CoCu (R-3m), at 10 GPa / r2SCAN-L / net moment: 0.8 μB per atom
V3Cr4 (R-3), at 7.5 GPa / r2SCAN / change in volume: -2.826 %
PtTl2F6 (P-3m1) / LDA / shear modulus (Hill average): 16.58 GPa / Young's modulus (Hill average): 45.26 GPa / elastic constant C11: 80.25 GPa / elastic constant C12: 47.93 GPa / elastic constant C13: 45.24 GPa
wurtzite-stannite Cu2CdSiS4 / HSE06 / computed smallest direct gap: 2.370 eV [measured: band gap = 2.45 eV (orthorhombic)]
Pd9InSn2 (P4/mmm) / MS2 (remark: doubtful: it includes the strain energy of another functional's geometry) / energy of formation: -0.5 eV per atom
Mn3PtN (P-4m2) / PBEsol / volume: 11 Å³ per atom [measured: Mn3PtN (Pm-3m): volume = 12.53 Å³/atom (diffraction)]
ordered Ba0.5Ca0.5AgAs (P-3m1) / HSE06 (remark: doubtful: it includes the strain energy of another functional's geometry) / energy of formation: -0.9 eV per atom
Cs2AuBi (Cmcm), +1.5% biaxial strain in the (001) plane / PBEsol / volume: 43 Å³ per atom
Mo2Co (I4/mcm) / HSE12+SOC / density of states within about 0.2 eV of the Fermi level: 0.555 states/eV per atom
A-lanthanum sesquioxide, +5.4% shear strain between [11-20] and [1-100] / PET-MAD-S 1.6 (machine-learned potential) / energy relative to the unstrained cell: 5.240 meV/atom / shear stress: 1.927 GPa
FeTi2Si2 (C2/m), -1% biaxial strain in the (001) plane / LDA / density of states within about 0.2 eV of the Fermi level: 0.526 states/eV per atom / energy relative to the unstrained cell: 3.473 meV/atom / mean in-plane stress, positive in tension: -3.940 GPa
MnGe2F6 (P-1) / rev-vdW-DF2 / energy of formation: -2.2 eV per atom
Ta3TiMn8Ga4 (Pm-3m), on the lattice of Ta3TiMn8Al4 / rMS-RPBEl (remark: doubtful) / density of states within about 0.4 eV of the Fermi level: 0.641 states/eV per atom / spin polarisation near the Fermi level: -92.54 % / largest spin moment on one atom: 1.398 μB
ordered SnZnS1.75Se0.25 (P3m1) / r2SCAN+rVV10 / energy of formation: -0.6 eV per atom
Al3In3N3P2As (P1) / r2SCAN / density of states within about 0.4 eV of the Fermi level: 0.032 states/eV per atom
vanadium digermanide (I4/mmm) / r2SCAN / elastic constant C13: 74.81 GPa / elastic constant C33: 294.5 GPa / elastic constant C44: 151.0 GPa / Poisson's ratio (Hill average): 0.187 / longitudinal speed of sound in a polycrystal: 6.293 km/s / transverse speed of sound in a polycrystal: 3.906 km/s